Computed values

| Formula | Symmetry | Theory | Remark | Result | measured |
|---|---|---|---|---|---|
| URu4B4 | I4_1/acd | r2SCAN | - | interband imaginary permittivity ε″ at 3 eV 20; interband imaginary permittivity ε″ at 5 eV 9.5 | - |
| BaHf(BO3)2 | R-3 | r2SCAN | - | average volume per atom 13 Å3/atom | BaHf(BO3)2 (R3c): volume 13.00 Å³/atom (295 K, diffraction) |
| Zr3Se | I-4 | r2SCAN | - | Drude plasma energy ħΩ_p 1.50 eV; vF,rms 1.59 ×10⁵ m/s; figure of merit ρ0λ 38.4 ×10⁻¹⁶ Ω m²; lowest plasma frequency ωp 1.34 eV; max. plasma freq. 1.57 eV; figure of merit ρλ along the optimal transport axis 36.0 ×10⁻¹⁶ Ω m² | - |
| HfNiPt2 | P4/mmm | r2SCAN | metallic, and in good metals electrons carry most of the heat | carrier thermal conductivity at 300 K according to the Wiedemann–Franz law 78 W/mK; Pugh's ductility index (B/G) 2.09; longitudinal wave speed cL 4.69 km s⁻¹; transverse acoustic velocity 2.54 km s⁻¹; mean acoustic wave velocity 2.83 km s⁻¹; Debye characteristic temperature 342 K; theoretical minimum κL 0.89 W/mK | - |
| TlEuMo2O8 | Pbcn | r2SCAN | - | elastic constant C11 95.8 GPa; elastic constant C12 24.6 GPa; elastic constant C13 33.2 GPa; elastic constant C22 36.5 GPa; elastic constant C23 26.3 GPa; elastic constant C33 72.3 GPa | - |
| SrMgBiH | P4/nmm | r2SCAN shifted to the HSE06 gap + SOC | - | calculated absorption onset relative to the band gap 1.01 eV; photon energy at which the direct absorption coefficient reaches 10 μm⁻¹ 2.26 eV; direct optical absorption coefficient α at λ = 589 nm 5.8 per μm; photovoltaic efficiency limit of a 0.5 μm film from direct optical transitions 6.3 % | - |
| K2MnP2O7 | P21/c | r2SCAN+U | - | convex hull distance ΔE_hull 0.0 meV atom⁻¹; mass per unit volume 3.14 g cm⁻³ | - |
| MgNi4In | F-43m | r2SCAN | - | average QTAIM charge of Mg 1.63 e; average QTAIM charge of Ni -0.48 e; average QTAIM charge of In 0.30 e | - |
| Sn3Se2S2 | C2/m | HSE06 | - | calculated electronic band gap 0.7 eV | - |
| Cu3Ag | P6_3/mmc | r2SCAN | - | reflectance at 450 nm 60 %; reflectance at 550 nm 68 %; reflectance at 633 nm 69 %; reflectance at 650 nm 70 % | - |
| MnFe6Al | Cmmm | r2SCAN | - | net magnetic moment μ 1.3 μ_B/atom | - |
| LaAu2In4 | Pnma | r2SCAN | - | energy width ΔE of the hyperbolic window 0.00 eV; average interband contribution to Im(ε) in the 800–2500 nm range 45 | - |